With HSE06 hybrid DFT, we obtain for SiC [P4₂/mnm] a theoretical smallest direct gap of 3.835 eV. Measurements on SiC (cubic, F-43m) find a smallest direct gap of 6.0 eV (300 K).

Calculations on Sc₄Nb₃Se [Cmmm] with HSE06 hybrid DFT yield a volume of 21.0 Å³/atom.

With r²SCAN+D3(BJ), we obtain for α-SnO (-3% uniaxial strain parallel to [110]) a mean transverse strain of 0.551 %.

Calculations on Sc₂HfLi [P4/mmm] with WC yield a density of states within about 0.2 eV of the Fermi level of 1.230 states/eV per atom and a mean Fermi velocity of 2.060 10⁵ m/s.

Calculations on Li₃Lu₂ScPt₃Sn₃ [Imm2] with r2SCAN meta-GGA yield an energy of formation of -0.99 eV/atom.

Calculations on Al₄P₂AsSb [I4̄] with GFN1-xTB (tight binding) yield a bulk modulus of 71 GPa.

Calculations on CaPtNiSi2 [I-4m2] with HSE06 hybrid DFT yield a lowest optical phonon at the zone centre (negative if imaginary) of 126.5 cm⁻¹.

With DFT (PBEsol), we obtain for YScAl2N4 [P4/mmm] (remark: without LO-TO splitting) a top optical phonon of 674 cm-1.

Calculations on Mg2TiGeO6 [R3] with mBJ yield a hole mass (harmonic mean over directions) of 1.941 m_e.

Calculations on Mg2Si [Fm-3m] (+2% biaxial strain in the (111) plane, other dimensions held) with SevenNet-0+D3(BJ) (machine-learned potential) yield a lowest optical phonon at the zone centre (negative if imaginary) of 205.7 cm⁻¹.

Calculations on Sc₃Ru₂Au [P4/mmm] with SevenNet-0 (machine-learned potential) yield an energy of formation of -0.72 eV/atom.

With r2SCAN meta-GGA, we obtain for MgCdZn₂SeS₃ [Cm] a mean electron mass of 0.20 m_e.

Calculations on AlPdAu6 [I4/mmm] (on the lattice of MgPdAu6) with HSE06 hybrid DFT yield a density of states within about 0.2 eV of the Fermi level of 0.259 states/eV per atom.

With DFT (PBEsol), we obtain for Fe₃CoNi₂Ge₂ [Fmmm] a bulk modulus of 208 GPa.

Calculations on RbAgBr₂ [P4/nmm] (using the CsAgBr₂ cell parameters) with PBEsol+D3(BJ) yield a theoretical band gap of 1.58 eV.

With PET-OMat-S (machine-learned potential), we obtain for Ag₂CdHfS₂Te₂ [Fmm2] a bulk modulus of 43 GPa.

Calculations on KAuTe₂ [P4/mbm] with HSE06 hybrid DFT yield a volume of 34.8 Å³/atom.

With rVV10, we obtain for Cu3Au-type Pt₃Sn a volume of 17.4 Å³/atom. In experiments on it, the volume is 16.00 Å³/atom (diffraction).

Calculations on Al₂Ir [P4/mmm] with DFT (PBEsol) yield a density of states within about 0.4 eV of the Fermi level of 0.326 states/eV per atom, a shear modulus (Hill average) of 75.40 GPa, a Young's modulus (Hill average) of 194.7 GPa, a highest zone-centre vibration of the computed cell of 466.9 cm⁻¹, a Poisson's ratio (Hill average) of 0.291 and a longitudinal speed of sound in a polycrystal of 5.629 km/s.

With HSE06 hybrid DFT, we obtain for La₂CoRh₂Ni [C2/m] (+1.6% uniaxial strain parallel to [010]) a volume of 17.2 Å³/atom.

With DFT (PBEsol), we obtain for Cu2ZnSiS3Te [Cm] a lowest optical phonon at the zone centre (negative if imaginary) of 69.61 cm⁻¹.

With r2SCAN meta-GGA, we obtain for NbPt₂ [Immm] (+3% uniaxial strain parallel to [010]) a lowest optical phonon at the zone centre (negative if imaginary) of 97.23 cm⁻¹.

With PET-MAD-S 1.6 (machine-learned potential), we obtain for Ga₆P₂AsSb₃ [P3m1] (+2.4% uniaxial strain parallel to [0001]) (remark: without LO-TO splitting) a top optical phonon of 343 cm-1.

Calculations on Hg₄SeTe₃ [P3m1] with Stillinger-Weber (force field) yield a bulk modulus of 44 GPa.

Calculations on ScRu₃C [Pm3̄m] with r2SCAN meta-GGA (remark: without LO-TO splitting) yield a top optical phonon of 520 cm-1.

Calculations on MgLaPt₂Al₂ [P3̄m1] with r2SCAN meta-GGA yield a lattice constant a of 4.378 Å, a lattice constant c of 7.164 Å, a density of 8.481 g/cm³ and a mean distance to the nearest neighbour of 2.711 Å.

With HSE06 hybrid DFT, we obtain for V₄GaGe [P4/mmm] (-1% (001) biaxial strain) a theoretical band gap of 0.00 eV.

Calculations on AuH4WNS4 [I-4] with SCAN+rVV10 yield an energy of formation of -0.44 eV/atom.

With PET-OMat-S (machine-learned potential), we obtain for Sm₃CoSn [Pm3̄m] an energy of formation of -0.30 eV/atom.

With DFT-LDA, we obtain for TaW₂MoP₄ [P3m1] a theoretical band gap of 0.00 eV.

Calculations on Mg₄GeSe₂S₃ [Cm] with DFT (PBEsol) (remark: doubtful) yield a static permittivity of 49.4.

With r²SCAN+D3(BJ), we obtain for Hf₂TiSe₃Te₃ [P3m1] (1 GPa) a density of states within about 0.2 eV of the Fermi level of 0.233 states/eV per atom.